Crystal	Symmetry	System	Functional	Remark	Result	observed
O3-NaRhO2	R-3m	-4.5% biaxial strain in the (0001) plane	PET-OMat-S (machine-learned potential)	-	energy relative to the unstrained cell 43.32 meV/atom; mean in-plane stress, positive in tension -14.15 GPa	-
Nb3HfB8	P6/mmm, hexagonal	-	DFT (PBEsol)	-	formation energy -0.87 eV/atom	-
beta-lithium antimonide	-	-	DFT (r2SCAN)	-	electron effective mass 0.37 m_e	-
sodium yttrium sulfide	R-3m, rhombohedral	-	DFT (PBEsol)	-	elastic constant C33 68.69 GPa; elastic constant C44 26.70 GPa; Poisson's ratio (Hill average) 0.232; longitudinal speed of sound in a polycrystal 5.249 km/s; transverse speed of sound in a polycrystal 3.102 km/s; elastic Debye temperature 364.6 K	-
InScN2	R3m, rhombohedral	-	PW91	-	hole mass (harmonic mean over directions) 0.931 m_e	-
hawleyite (cadmium sulphide)	-	at p = 6 GPa	GW (G0W0@PBE)	-	calculated smallest direct gap 2.141 eV	CdS (cubic, F-43m) at ambient pressure: band gap = 2.41 eV
K4SeS	P4/mmm, tetragonal	-	PET-OMAD-S (machine-learned potential)	-	volume 34.8 Å³/atom	-
AuNb7	Im-3m, cubic	-	DFT (PBEsol)	-	calculated band gap 0.00 eV	-
rock-salt CaSe	Fm-3m	-3% biaxial strain in the (001) plane, other dimensions held	DFT (PBEsol)	-	mean distance to the nearest neighbour 2.846 Å; shortest distance from Se to its first shell of neighbours 2.846 Å; longest distance from Se to its first shell of neighbours 2.934 Å	-
SnPdMgAg	F-43m, cubic	in the unit cell of LiMgPdSn	optB88-vdW	without LO-TO splitting	highest zone-center phonon 248 cm-1	-
Cd2STe	P-4m2	-	PBE+U	-	calculated band gap 0.45 eV	-
Mo2AsP	P-6m2	-	DFT (r2SCAN)	-	elastic Debye temperature 533.3 K	-
TiZrMoN3	I4mm, tetragonal	-	SCAN	-	density of states within about 0.2 eV of the Fermi level 0.450 states/eV per atom	-
Al2NP	R-3m, rhombohedral	-	DFT (PBE)	-	elastic Debye temperature 527.4 K	-
InBSbP	P3m1, trigonal	-	PET-OMAD-S (machine-learned potential)	-	formation energy -0.02 eV/atom	-
zinc(II) oxide	F-43m, cubic	uniaxial ε_[111] = -4.5%, ε⊥ = 0	GW (G0W0@PBE)	-	calculated band gap 1.88 eV	unstrained ZnO (zinc blende, F-43m): band gap = 3.27 eV
antifluorite rubidium sulphide	Fm-3m, cubic	ε_biax = +1.2% in the (110) plane	PET-OMat-S (machine-learned potential)	-	volume 40.6 Å³/atom	unstrained Rb2S (Fm-3m): volume = 37.31 Å³/atom (diffraction)
delta-TiH2	Fm-3m	-	DFT (r2SCAN)	-	density of states within about 0.2 eV of the Fermi level 0.552 states/eV per atom; mean Fermi velocity 1.976 10⁵ m/s	-
AlWTiC	P-6m2, hexagonal	-	DFT (r2SCAN)	-	formation energy -0.51 eV/atom	-
diamond-cubic Ge	Fd-3m	-	DFT (PBEsol)	without LO-TO splitting	highest zone-center phonon 286 cm-1	highest zone-centre phonon = 300.7 cm⁻¹ (diamond, single crystal, 298 K, Raman scattering)
fluorite cadmium(II) fluoride	-	at p = 12 GPa	PET-OMAD-S+D3(BJ) (machine-learned potential)	-	mean lattice thermal conductivity at 300 K 10.99 W/(m K); mean lattice thermal conductivity at 300 K with a single isotope of each element 11.09 W/(m K)	CdF2 (Fm-3m) at ambient pressure: thermal conductivity = 4.4 W/(m K) (300 K, steady-state longitudinal heat flow)
InGa2AlAs4	P-4m2	-	DFT-LDA	-	volume 23.5 Å³/atom	-
Ru2Ti	I4/mcm, tetragonal	in the unit cell of TiSb2	DFT (r2SCAN)	-	density of states within about 0.4 eV of the Fermi level 1.527 states/eV per atom	-
D022 niobium trialuminide	I4/mmm, tetragonal	-	DFT (PBE)	-	volume 16.0 Å³/atom	-